## Zr3Ni2Ga (space group P4/mmm)
BEEF-vdW results
mean atomic volume: 17.5 A^3/atom

## Ag₄CaMg₂Sr₅ (space group I4/mmm)
HISS results
mean atomic volume: 32.6 A^3/atom

## 15R-zinc(II) sulfide (space group R3m), -1.5% uniaxial strain along [1-100]
Stillinger-Weber (force field) results
mean atomic volume: 19.7 A^3/atom
experimental value: unstrained ZnS (15-layer polytype, R3m): volume 19.85 Å³/atom (diffraction)

## Mo₃Se₄Te₄W (space group P3m1)
SCAN+rVV10 results
mean atomic volume: 22.9 A^3/atom